Calculated properties

With DFT-PBEsol, we obtain for Ba4AsBiO [I4mm, No. 107] a single-crystal elastic constant C33 of 63.16 GPa, a single-crystal elastic constant C44 of 15.58 GPa, a largest normal-mode wavenumber at the simulation cell's Brillouin-zone center of 277.0 1/cm, a ν (Hill average) of 0.283, a longitudinal wave speed cL in a polycrystal of 3.222 km s⁻¹ and a vt (polycrystal) of 1.774 km s⁻¹. With r²SCAN+SOC, we obtain for NbCrN [P4/nmm, No. 129] (+2% strain applied along the [001] axis) an atomic volume of 11.3 Å³/atom. Experimentally, unstrained NbCrN (P4/nmm) has a volume of 11.36 Å³/atom (diffraction). Calculations on Rb2Li2CaZnSe4 [C222, No. 21] with r²SCAN+D3(BJ)-ATM yield a theoretical direct band gap of 2.953 eV. With DFT (r2SCAN), we obtain for Co2TaSi2 [I4/mmm, No. 139] a near-Fermi-level density of states (DOS, window half-width ≈ 0.2 eV) of 0.412 states/eV per atom. With DFT-PBEsol, we obtain for indium sulphide [Fddd, No. 70] (remark: doubtful) a low-frequency dielectric constant of 26.1. Measurements on In2S3 (I41/amd) find a static permittivity of 13.5. Calculations on Fe2CoNi3 [P2/m] with DFT-PBEsol yield a formation energy of -0.04 eV/atom. Calculations on FeMn3B2 [Fmm2, No. 42] with DFT-PBEsol yield a compression modulus of 347 GPa. Calculations on Hf2ZrS4Se2 [P3m1, No. 156] with rVV10 yield a theoretical bandgap energy of 0.57 eV. Calculations on SrBiAsO6 [P312, No. 149] with DFT (LDA) (remark: without LO-TO splitting) yield a maximum zone-center phonon frequency (no LO-TO splitting) of 657 1/cm. With hybrid DFT (HSE06), we obtain for In2MnSnS4 [I-42m] a formation energy of -0.53 eV/atom. With vdW-DF3-opt2, we obtain for cubic spinel Zn2GeO4 [Fd-3m] an atomic volume of 10.5 Å³/atom. In experiments on Zn2GeO4 (R-3), the volume is 13.41 Å³/atom (diffraction). Calculations on ZnCdSe2 [P4/mmm] with SCAN (remark: doubtful: it includes the strain energy of another functional's geometry) yield a formation energy of -0.47 eV/atom. With DFT (r2SCAN), we obtain for BaCaAu2Ag2 [P-3m1, No. 164] a near-Fermi-level density of states (DOS, window half-width ≈ 0.2 eV) of 0.290 states/eV per atom. With PET-OMat-S (machine-learned potential), we obtain for In3Al2As4Sb [R3m, No. 160] a single-crystal elastic constant C44 of 24.43 GPa, a ν (Hill average) of 0.277, an empirical Vickers hardness estimate of 3.956 GPa, a longitudinal wave speed cL in a polycrystal of 4.202 km s⁻¹, a vt (polycrystal) of 2.335 km s⁻¹ and a Debye temperature from elastic wave velocities of 254.0 K. With DFT (LDA), we obtain for CaAgYZn [P4mm, No. 99] an atomic volume of 22.1 Å³/atom. Calculations on CaMnTe2O8 [C2/m, No. 12] with optB88-vdW yield a formation energy of -1.58 eV/atom.